Simulation summary

Calculations on CoAg₂Ni₆Cu₆ (Fmm2) (6 GPa) with DFT-PBEsol yield a mean density of states in a window of roughly ±0.4 eV centred on EF of 0.976 states/eV per atom, a spin polarization around the Fermi energy of -50.34 % and a maximum atom-resolved spin moment of 1.622 Bohr magnetons.

With DFT (r2SCAN), we obtain for Zn₃Hg₃Se₅Te (C2/m) (in the Zn₃Sn₃Se₅Te lattice) a mean density of states in a window of roughly ±0.4 eV centred on EF of 0.260 states/eV per atom.

With DFT-PBEsol, we obtain for Mo₃VSe₄Te₄ (Pm) (uniaxial [010] strain of -1.5%) a mean density of states in a window of roughly ±0.4 eV centred on EF of 0.394 states/eV per atom.

Calculations on Al₆NPAs₄ (Pm) with DFT (LDA) yield a mean density of states in a window of roughly ±0.4 eV centred on EF of 0.031 states/eV per atom.

With DFT (r2SCAN), we obtain for Zn5CrNi2O8 (P4/mmm) a mean density of states in a window of roughly ±0.4 eV centred on EF of 0.159 states/eV per atom, a spin polarization around the Fermi energy of -47.02 % and a maximum atom-resolved spin moment of 3.126 Bohr magnetons.

In experiments on Ni3Al (Pm-3m), the ordered moment is 0.075 μB (cubic Cu3Au type (L1_2), for Ni, magnetisation). Calculations on gamma′-trinickel aluminide (Pm-3m) with DFT (r2SCAN) yield a mean density of states in a window of roughly ±0.4 eV centred on EF of 0.621 states/eV per atom, a spin polarization around the Fermi energy of -50.46 % and a maximum atom-resolved spin moment of 0.327 Bohr magnetons.

With SOGGA, we obtain for VMo₃S₇Se (P3m1) a mean density of states in a window of roughly ±0.4 eV centred on EF of 0.175 states/eV per atom, a spin polarization around the Fermi energy of -14.79 % and a maximum atom-resolved spin moment of 0.646 Bohr magnetons.

With DFT-PBEsol, we obtain for Ag₂As₂S₇ (C2/m) (in the Ag₂P₂S₇ lattice) a mean density of states in a window of roughly ±0.4 eV centred on EF of 0.539 states/eV per atom.

Calculations on Hf₃Zr₂VN₆ (P3m1) with hybrid DFT (HSE06) yield a mean density of states in a window of roughly ±0.4 eV centred on EF of 0.281 states/eV per atom.

With OFR2, we obtain for ZrTaGeSn (P3m1) a mean density of states in a window of roughly ±0.4 eV centred on EF of 0.530 states/eV per atom.

Calculations on GaAl₂N₂As (P3m1) with HSE12s yield a mean density of states in a window of roughly ±0.4 eV centred on EF of 0.088 states/eV per atom.

Calculations on Sc₆ZnS₂ (P-62c) with DFT (r2SCAN) yield a mean density of states in a window of roughly ±0.4 eV centred on EF of 0.979 states/eV per atom and a total energy with respect to the P-62m configuration with 0% unlike-atom pairs of -41.29 meV/atom.

With WC, we obtain for HfMn₃Ga₈ (P3m1) a mean density of states in a window of roughly ±0.4 eV centred on EF of 0.490 states/eV per atom, a spin polarization around the Fermi energy of -8.36 % and a maximum atom-resolved spin moment of 3.639 Bohr magnetons.

With DFT (r2SCAN), we obtain for HfNiGe (P2₁/m) (remark: doubtful: the average over energy may be far from the value at the Fermi level itself, and can even change the other way) a mean density of states in a window of roughly ±0.4 eV centred on EF of 0.333 states/eV per atom.

Calculations on Y2Pt10Zn3Ga (Amm2) with DFT-PBEsol yield a mean density of states in a window of roughly ±0.4 eV centred on EF of 0.387 states/eV per atom.

Calculations on Nb5Ir7 (Pmm2) (+1.2% uniaxial strain along [010]) with DFT-PBEsol yield a mean density of states in a window of roughly ±0.4 eV centred on EF of 0.813 states/eV per atom, a total energy per atom referenced to zero strain of 2.675 meV/atom and a longitudinal stress in uniaxial tension (+) or compression (−) of 4.721 GPa.

With DFT (r2SCAN), we obtain for Ni₂Pd₄Cu₃Al₃ (P3m1) a mean density of states in a window of roughly ±0.4 eV centred on EF of 0.481 states/eV per atom.

Calculations on Ni₂AlIn (Pmma) (+2.4% shear deformation between [010] and [100]) with BEEF-vdW yield a mean density of states in a window of roughly ±0.4 eV centred on EF of 0.473 states/eV per atom.

Calculations on La₃Ni₂S₆ (I4/mmm) ((001) in-plane biaxial strain of -2.4%) with DFT-PBEsol yield a mean density of states in a window of roughly ±0.4 eV centred on EF of 0.525 states/eV per atom, a total energy per atom referenced to zero strain of 13.68 meV/atom and a mean in-plane stress (negative in compression) of -4.109 GPa.

Calculations on Y₅ScNi₂Zn₄ (C2/m) ((001) in-plane biaxial strain of +2%) with optB88-vdW yield a mean density of states in a window of roughly ±0.4 eV centred on EF of 0.749 states/eV per atom.

Calculations on Ni₃HgAlGa (Pmmm) ((001) in-plane biaxial strain of +1%) with vdW-DF3-opt1 yield a mean density of states in a window of roughly ±0.4 eV centred on EF of 0.474 states/eV per atom.

Calculations on MnFe₂Ni₈ (C2/m) with TM yield a mean density of states in a window of roughly ±0.4 eV centred on EF of 0.913 states/eV per atom, a spin polarization around the Fermi energy of -45.89 % and a maximum atom-resolved spin moment of 3.248 Bohr magnetons.

With DFT-PBEsol, we obtain for Ti8CdCu3 (C2/m) (+2.4% uniaxial strain along [001]) a mean density of states in a window of roughly ±0.4 eV centred on EF of 0.928 states/eV per atom, a total energy per atom referenced to zero strain of 1.974 meV/atom and a longitudinal stress in uniaxial tension (+) or compression (−) of 1.384 GPa.

With DFT (LDA), we obtain for Sn₂Pb₁₁Si (R3m) a mean density of states in a window of roughly ±0.4 eV centred on EF of 0.284 states/eV per atom.

Calculations on TaHf7N4 (P3m1) with rev-vdW-DF2 yield a mean density of states in a window of roughly ±0.4 eV centred on EF of 0.540 states/eV per atom.

Calculations on RhIn₂ (Pnma) with DFT-PBEsol (remark: doubtful: it relaxed to a cell whose proportions differ from the given one's by over 8%) yield a mean density of states in a window of roughly ±0.4 eV centred on EF of 0.342 states/eV per atom and a relative total energy (Fm-3m phase taken as zero) of -35.29 meV/atom.

With DFT (r2SCAN), we obtain for Ta₅CoRu₅Pt (Imm2) (+2.25% shear deformation between [010] and [001]) a mean density of states in a window of roughly ±0.4 eV centred on EF of 0.706 states/eV per atom, a total energy per atom referenced to zero strain of 2.448 meV/atom and a σ_shear of 2.346 GPa.

With DFT (LDA), we obtain for VGa4 (Im-3m) a mean density of states in a window of roughly ±0.4 eV centred on EF of 0.825 states/eV per atom, a spin polarization around the Fermi energy of -8.31 % and a maximum atom-resolved spin moment of 0.251 Bohr magnetons.

With DFT (r2SCAN), we obtain for TaV5Nb (P-1) (at 10 GPa) a mean density of states in a window of roughly ±0.4 eV centred on EF of 1.378 states/eV per atom.

Calculations on AuSnSb (P-43m) with PBEsol+D3(BJ) (remark: doubtful) yield a mean density of states in a window of roughly ±0.4 eV centred on EF of 0.348 states/eV per atom.

With DFT (LDA), we obtain for CrHgO2 (R-3m) (spins up-up-down-down) a mean density of states in a window of roughly ±0.4 eV centred on EF of 0.704 states/eV per atom, a maximum atom-resolved spin moment of 2.073 Bohr magnetons and a relative energy (ferromagnetic start = 0) of 79.01 meV per Cr atom.

Calculations on Cr₄MoN₃ (P6₃/mmc) with MS1 (remark: not the ground state) yield a mean density of states in a window of roughly ±0.4 eV centred on EF of 0.495 states/eV per atom, a spin polarization around the Fermi energy of 7.02 % and a maximum atom-resolved spin moment of 2.710 Bohr magnetons.